{"compound": "CaCo3(P2O7)2", "space_group": "P21/c", "method": "r²SCAN+U", "volume [Å³ per atom]": 11}
{"compound": "Ag6In", "space_group": "C2/m", "method": "r2SCAN", "formation energy [eV per atom]": 0.0}
{"compound": "Y3Cu3Sb4", "space_group": "I-43d", "method": "r²SCAN+rVV10", "volume [Å³ per atom]": 22}
{"compound": "NbTe2", "space_group": "P-6m2", "system": "scheme: MBD-FI, parts: layers", "method": "the tool for HSE06 with many-body dispersion", "exfoliation energy in HSE06 without a dispersion term [meV/Å²]": 3.7}
{"compound": "Sr3Ga2P4", "space_group": "C2/c", "method": "HSE06", "theoretical least direct gap [eV]": 1.87, "theoretical band gap with spin-orbit coupling [eV]": 1.77}
{"compound": "Ca12Fe8Zr8Si3CO48", "space_group": "I-4", "method": "r²SCAN+U", "theoretical band gap [eV]": 3.2}
{"compound": "TeOF2", "space_group": "P2_1", "method": "r²SCAN+rVV10", "shear modulus [GPa]": 17, "Young's modulus [GPa]": 43}
{"compound": "Zn3(AsO4)(BO3)", "space_group": "Pna2_1", "method": "r2SCAN", "formation energy [eV per atom]": -1.8}
{"compound": "zinc-blende CoO", "space_group": "F-43m", "system": "neutral O vacancy defect, under oxygen-rich conditions", "method": "r²SCAN+U", "formation energy [eV]": 4.5}
{"compound": "Ag2CdSiO4", "space_group": "I-4", "method": "HSE06", "theoretical least direct gap [eV]": 2.23, "theoretical band gap with spin-orbit coupling [eV]": 1.23}
{"compound": "Cu2O", "space_group": "Pn-3m", "method": "HSEsol", "volume [Å³ per atom]": 13, "expt.": "volume 12.96 Å³/atom (diffraction)"}
{"compound": "B2O3", "space_group": "R-3c", "method": "r2SCAN", "net magnetic moment [μB per atom]": 0.0}
{"compound": "Ca12Bi7AlGe12O48", "space_group": "R-3", "method": "r²SCANh", "net magnetic moment [μB per atom]": 0.0}
{"compound": "SrMg5Ge2", "space_group": "Immm", "method": "LDA", "shear modulus [GPa]": 35, "Young's modulus [GPa]": 83}
{"compound": "Sr2ErTaO6", "space_group": "P2_1/c", "method": "r2SCAN", "volume [Å³ per atom]": 14}
{"compound": "Li2CdSiO4", "space_group": "Pnma", "system": "neutral O vacancy defect", "method": "r2SCAN", "change of the net moment by a vacancy [μB]": 0.00}
{"compound": "HfVIr(010) surface", "space_group": "Cmcm", "method": "r2SCAN", "work function [eV]": 3.8}
{"compound": "Ca3Cu12MgSn16O48", "space_group": "Fmm2", "method": "HSE06", "theoretical band gap [eV]": 3.2}
{"compound": "Sc3Bi2Te", "space_group": "C2/m", "method": "r2SCAN", "formation energy [eV per atom]": -1.0}
{"compound": "kesterite Cu2MgSnSe4", "method": "the study of doping limits (r²SCAN, against HSE06's band edges)", "n-type doping limit below the conduction-band bottom [eV]": 0.26, "p-type doping limit above the valence-band top [eV]": 0.24, "higher doping limit [eV]": 0.26}
{"compound": "Zr6N", "space_group": "P-3m1", "method": "r2SCAN", "net magnetic moment [μB per atom]": 0.0}
{"compound": "In3GaP4", "space_group": "P-43m", "method": "r²SCAN+rVV10", "volume [Å³ per atom]": 24}
{"compound": "Ag3TeS", "space_group": "P2_1/c", "method": "HSE06", "theoretical band gap [eV]": 0.0}
{"compound": "V2Mo13(11-2) surface", "space_group": "P-1", "method": "r2SCAN", "surface energy [J/m²]": 3.1}